Within r²SCAN, TaSbO5 [I4mm] (at a pressure of 2 GPa) is found to have a unit-cell edge length a of 5.278 Å, a unit-cell parameter c of 9.123 Å, a mass density of 5.001 g/cc, an average nearest-neighbor distance of 1.887 Å, a minimum first-shell coordination distance d_min of Sb of 1.903 Å and a longest Sb bond length in the first coordination shell of 1.904 Å. Within GGA-PBE, TaCrC2 [P-6m2] is found to have a mass density of 9.111 g/cc, an average nearest-neighbor distance of 2.067 Å, a unit-cell edge length a of 3.580 Å, a unit-cell parameter c of 4.218 Å and an avg. NN distance at the C site (4 neighbors) of 2.078 Å. HfPtSe4 [P2/m] (uniaxial [001] strain of +1%) was studied in MACE-MPA-0+D3(BJ) (machine-learned potential), where its E(ε) − E(0) equals 0.376 meV/atom and its axial stress under uniaxial loading (tensile positive) equals 0.534 GPa. Within PW91, In2Al3PSb4 [R3m] is found to have a cell volume per atom of 30.9 Å³/atom. Within GGA-PBE, Al3As2Sb [P3m1] is found to have an elastic modulus C13 of 28.94 GPa, an elastic modulus C33 of 121.5 GPa, an elastic modulus C44 of 31.59 GPa, a Voigt-Reuss-Hill Poisson ratio ν_VRH of 0.247, a calculated Vickers hardness (empirical relation) of 5.401 GPa and a longitudinal wave velocity of the polycrystalline aggregate of 5.304 km s⁻¹. Within GGA-PBEsol, Mg2ZnO3 [P-3m1] (uniaxially strained by +1.6% along [0001], zero transverse strain) (remark: without LO-TO splitting) is found to have a highest phonon wavenumber at q = 0 (without LO–TO splitting) of 601 cm⁻¹. Within PET-OMAD-S+D3(BJ) (machine-learned potential), wurtzite aluminum monophosphide [P63mc] is found to have a bulk modulus B of 86 GPa. In experiments on AlP (F-43m), the bulk modulus is 95 GPa. Ge2C3 [R3m] was studied in SCAN, where its density of states within about 0.2 eV of the Fermi energy equals 0.121 states/eV per atom. Within PBE+U, Cs6Ni2O5 [C2/m] is found to have a largest single-site spin moment (m_max) of 1.600 μ_B. Ti2CO [R-3m] was studied in GGA-PBE, where its mass density equals 5.078 g/cc, its average nearest-neighbor distance equals 2.131 Å, its unit-cell edge length a equals 3.037 Å, its unit-cell parameter c equals 15.20 Å and its avg. NN distance at the Ti site (6 neighbors) equals 2.165 Å. Within GGA-PBEsol, Hf3ZrO8 [P-42m] is found to have a cell volume per atom of 10.9 Å³/atom. MgSnS2 [P4mm] was studied in MS2 (remark: doubtful), where its average electron effective mass equals 0.28 m₀. Within r²SCAN, SnGe [P63/mmc] is found to have a density of states within about 0.2 eV of the Fermi energy of 0.500 states/eV per atom and an average Fermi velocity of 10.13 10⁵ m/s. monoclinic AlNbO4 [C2/m] (-0.5% uniaxial strain along [100]) was studied in GGA-PBE (remark: doubtful), where its hole conductivity effective mass (directional harmonic mean) equals 3.118 m₀. FeCoGeSi [P21] was studied in PET-OMat-S (machine-learned potential), where its lowest zone-centre optic mode frequency (negative when imaginary) equals 146.9 cm⁻¹. An atomically thin sheet of In3GaSe4 (+2.4% in-plane uniaxial strain perpendicular to the shortest lattice vector) was studied in HSE06@PBE, where its calculated E_gap equals 1.92 eV. Within SCAN, LuTaO4 (lutetium orthotantalate) [Pc] (remark: doubtful: it includes the strain energy of another functional's geometry) is found to have a formation energy of -3.52 eV per atom. GeBiSbSe4 [I-4m2] was studied in SevenNet-0 (machine-learned potential), where its cell volume per atom equals 28.0 Å³/atom. Within rev-vdW-DF2, MnCo3 [Pm-3m] is found to have a cell volume per atom of 10.3 Å³/atom. Within HSEsol, an atomically thin sheet of Cd2PCl (remark: doubtful) is found to have an ionisation energy of 5.06 eV. Within TPSS, MoAg [Cmmm] is found to have a density of states within about 0.2 eV of the Fermi energy of 0.724 states/eV per atom and an average Fermi velocity of 5.434 10⁵ m/s. Ca4BiAs [I4mm] was studied in GGA-PBE (remark: without LO-TO splitting), where its highest phonon wavenumber at q = 0 (without LO–TO splitting) equals 225 cm⁻¹. Within GGA-PBE, TaNbC2 [Cm] is found to have a density of states within about 0.4 eV of the Fermi energy of 0.332 states/eV per atom. Within r²SCAN, B2 AuZn [Pm-3m] (remark: without LO-TO splitting) is found to have a highest phonon wavenumber at q = 0 (without LO–TO splitting) of 137 cm⁻¹. TaWCO [P3m1] was studied in GGA-PBEsol, where its density of states within about 0.2 eV of the Fermi energy equals 0.773 states/eV per atom and its average Fermi velocity equals 2.115 10⁵ m/s. Within GGA-PBEsol, Pt2Al3 [P-3m1] is found to have a density of states within about 0.2 eV of the Fermi energy of 0.178 states/eV per atom. SiC (carborundum) [P63mc] (+1% equibiaxial strain in (0001), other strain components zero) was studied in AM05, where its calculated minimum direct band gap equals 2.969 eV. Experiment gives unstrained SiC (cubic, F-43m) a smallest direct gap of 6.0 eV (300 K). Within LDA, PtCu2 [C2/m] (biaxial ε∥ = +1%, (001) plane) is found to have a cell volume per atom of 12.4 Å³/atom. Within SevenNet-0 (machine-learned potential), Nb2Se5 [Pmmn] is found to have a cell volume per atom of 30.4 Å³/atom. Within SCAN, Ag [Fm-3m] is found to have a cell volume per atom of 16.9 Å³/atom. Experiment gives it a volume of 16.87 Å³/atom (diffraction). ZnTeO4 [Pnma] was studied in HSE03, where its calculated E_gap equals 2.48 eV. SiGe5N8 [Pm] (biaxial ε∥ = -2%, (010) plane) was studied in GGA-PBEsol, where its longest Si bond length in the first coordination shell equals 1.775 Å and its out-of-plane strain ε⊥ for the (010) orientation equals 0.994 %.